Tl(OH)<sub>2</sub>F [C2] by r2SCAN+rVV10 => average volume per atom 10.5 Å³/atom
Ca<sub>12</sub>Sb<sub>3</sub>(BO<sub>3</sub>)<sub>4</sub>As [P6<sub>3</sub>/mmc] by r2SCAN => average volume per atom 17.9 Å³/atom
SrAgAs [F-43m] by PBEsol => average volume per atom 25.1 Å³/atom [observed: SrAgAs (P63/mmc): volume = 24.55 Å³/atom (diffraction)]
orthorhombic magnesium germanium nitride [Pna2<sub>1</sub>] by HSE06 => average volume per atom 11.7 Å³/atom
La6Ni2Bi [Immm] by r2SCAN => average volume per atom 30.5 Å³/atom
K3LaAs2 [Ibam] by r2SCAN => average volume per atom 40.1 Å³/atom
TaWC [P4/nmm] by r2SCAN => average volume per atom 12.8 Å³/atom
CaTeF<sub>6</sub> [R3m] by r2SCAN0 => average volume per atom 18.0 Å³/atom
Pt<sub>3</sub>Rh<sub>6</sub>Se<sub>16</sub> [P2/m] by r2SCAN+rVV10 => average volume per atom 20.0 Å³/atom
Li<sub>2</sub>Pt<sub>3</sub> [P4<sub>3</sub>32] by r2SCAN => average volume per atom 13.5 Å³/atom
LuGaO<sub>3</sub> [R-3] by r2SCAN => average volume per atom 11.5 Å³/atom
Sc<sub>7</sub>O<sub>8</sub> [Fm-3m] by r2SCAN => average volume per atom 11.4 Å³/atom